Simulation summary

Q: What does rev-vdW-DF2 give for hexagonal WReS2Se2 (P-6m2)?
A: The volume is 19.5 Å³ per atom.

Q: What does SevenNet-0 (machine-learned potential) give for trigonal PtCoNiSi6 (P3m1) (at 4.5 GPa)?
A: The volume is 13.7 Å³ per atom.

Q: What does SevenNet-l3i5 (machine-learned potential) give for Co15Al4 (P4/mmm) (-1% biaxial strain in the (001) plane)?
A: The volume is 11.6 Å³ per atom.

Experimentally, RbLaS2 (R-3m) has a volume of 30.54 Å³/atom (293 K, diffraction).
Task: estimate the PET-OMat-S (machine-learned potential) result for rhombohedral RbLaS2 (R-3m).
Answer: volume 31.1 Å³ per atom

Q: What does PBEsol give for monoclinic PtPdSe4 (P2_1/c) (+1.6% uniaxial strain parallel to [001])?
A: The volume is 21.3 Å³ per atom.

Task: estimate the MACE-MPA-0 (machine-learned potential) result for hexagonal Co2Ni2SiGe (P-6m2) (at 4 GPa).
Answer: volume 11.0 Å³ per atom

When unstrained LuRu3B2 (P6/mmm) is measured, the volume is 12.88 Å³/atom (diffraction).
Task: estimate the r2SCAN result for hexagonal LuRu3B2 (P6/mmm) ((0001) in-plane biaxial strain of +3%).
Answer: volume 13.4 Å³ per atom

Q: What does PBE+D3(BJ) give for hexagonal WMoSe2Te2 (P-6m2) ((0001) in-plane biaxial strain of -2.25%)?
A: The volume is 21.1 Å³ per atom.

Q: What does GFN1-xTB (tight binding) give for AlB3N2P2 (R3m)?
A: The volume is 10.5 Å³ per atom.

Task: estimate the SevenNet-0 (machine-learned potential) result for trigonal RuZr3Ni2Si3 (P3m1).
Answer: volume 17.4 Å³ per atom

Task: estimate the r2SCAN result for cubic Cu2NiAl (F-43m).
Answer: volume 11.7 Å³ per atom

Q: What does PBE give for tetragonal In4AsSb3 (P-4m2) (at 1 GPa)?
A: The volume is 34.0 Å³ per atom.